Simulation summary

| Formula | Symmetry | Case | experimental value | Theory | Calculated direct band gap [eV] |
|---|---|---|---|---|---|
| Hf2CaBaO6 | P4/mmm | - | - | PBE0@PBE | 6.442 |
| GaS | - | nanosheet, uniaxial strain ε_yy = +1.6%, y in-plane and ⊥ shortest lattice vector | - | HSE06@PBE | 3.248 |
| SnGeO2 | Pnma | - | - | HSE06@PBE | 3.274 |
| Ga4SnSe7 | Pc | uniaxial [001] strain of -0.5% | unstrained Ga4SnSe7 (Pc): band gap = 2.55 eV | HSE06@PBE | 2.574 |